Calculated properties

VCrAs2 (space group Pmc21, orthorhombic), (010) surface plane, 12.3 Å film | PET-OMat-S (machine-learned potential) | surface energy γ 1.99 J m-2
B3 titanium carbide, (110) surface plane, 11.6 Å film | LAK | conduction band minimum below the vacuum level 3.29 eV
InGaAlP3 (space group Imm2, orthorhombic), (010) surface plane, 9.9 Å film | PBEsol | conduction band minimum below the vacuum level 4.48 eV
K2BiSbO6 (space group R3) | PBEsol (remark: doubtful: it includes the strain energy of another functional's geometry) | mixing energy relative to KSbO3 and KBiO3 in the R-3 structure 1.971 meV/atom
Ru2RhPt (space group Pmm2) | PET-MAD-S 1.6 (machine-learned potential) | compression modulus 285 GPa
silver copper sulfide (AgCuS) (space group Cmcm, orthorhombic), (010) surface plane, 10.1 Å film | LDA | conduction band minimum below the vacuum level 4.78 eV
NiAs-type IrSn (space group P63/mmc, hexagonal), (11-20) surface plane, 6.1 Å film | SevenNet-0 (machine-learned potential) | surface energy γ 1.29 J m-2
2H-copper aluminum oxide (space group P63/mmc, hexagonal) | MACE-MPA-0 (machine-learned potential) | cell volume per atom 10.3 Å³/atom [measured: volume 9.99 Å³/atom (diffraction)]
GaB2N2As (space group Cm), neutral N vacancy (4-fold site), 36-atom cell | PBE (remark: doubtful) | total magnetic moment per cell 1 μ_B
HfTiS6 (space group Pm), sheet, 1 layer | PET-MAD-S 1.6 (machine-learned potential) (remark: doubtful: it includes the strain energy of another functional's geometry) | formation energy -1.26 eV atom⁻¹
2H-SiC (space group P63mc), Ga substituting for Si, under -0.75% of biaxial strain in the (0001) plane, 1 in 18 | PBEsol | a-axis lattice constant 3.052 Å | unit cell dimension c 5.091 Å | ⟨d⟩ from the doped site to its 4 NNs 1.986 Å | ΔV/V (per-atom volumes) 0.702 %
Cu2NI (space group I-4m2, tetragonal), (100) surface plane, 7.1 Å film | LDA | D(E) averaged from about 0.2 eV below to about 0.2 eV above EF 0.489 states/eV per atom
Pb4SnSeTe4 (space group R3m, rhombohedral) | PBEsol | a-axis lattice constant 4.485 Å | unit cell dimension c 54.94 Å | volumetric mass density 8.000 g/cm³ | ⟨dNN⟩ 3.152 Å | shortest interatomic distance d_min 3.014 Å
LaYCl6 (space group P-6, hexagonal) | WC (remark: doubtful) | mh* (harmonic average over directions) 1.875 m_e
AgW3 (space group Fm-3m, cubic) | r²SCAN | D(E) averaged from about 0.4 eV below to about 0.4 eV above EF 0.942 states/eV per atom
ordered In0.5Ga0.5S (space group P3m1, trigonal), 2D sheet, 3 layers | LDA (remark: doubtful) | conduction band minimum below the vacuum level 4.70 eV
GeSi5 (space group P21/m, monoclinic) | r²SCAN | cell volume per atom 20.5 Å³/atom
ordered CdGe0.5Si0.5O3 (space group R3, rhombohedral), Sb incorporated on the Si sublattice (SbSi), 1 in 4 | LDA (remark: doubtful: it includes the strain energy of another functional's geometry) | ΔE_sub 4.93 eV
ordered Sb2S0.5SeTe1.5, 2D sheet | PBE (remark: doubtful) | VBM depth below vacuum 5.20 eV
Si5Ge3Sn2 (space group R3m) | PET-OMAD-S (machine-learned potential) | elastic modulus C44 30.25 GPa | Poisson's ratio (Hill) 0.276 | calculated Vickers hardness (empirical relation) 5.300 GPa
CaBe2Ge2 (space group P4/nmm), (100) surface, 7.9 Å film | LDA | ⟨dNN⟩ 2.407 Å | z_max − z_min of the slab's atomic positions 6.151 Å | shortest interatomic distance d_min 2.231 Å
SnCuO2 (space group P4mm, tetragonal), 2D sheet, 1 layer | vdW-DF-cx (remark: doubtful) | D(E) averaged from about 0.2 eV below to about 0.2 eV above EF 0.249 states/eV per atom
corundum-type gallium oxide | PBE | cell volume per atom 10.1 Å³/atom [measured: Ga2O3 (C2/m): volume 10.44 Å³/atom (273 K, diffraction)]
ZnTlGaO4 (space group R3m, rhombohedral) | PBE+D3(BJ) | calculated band gap 0.43 eV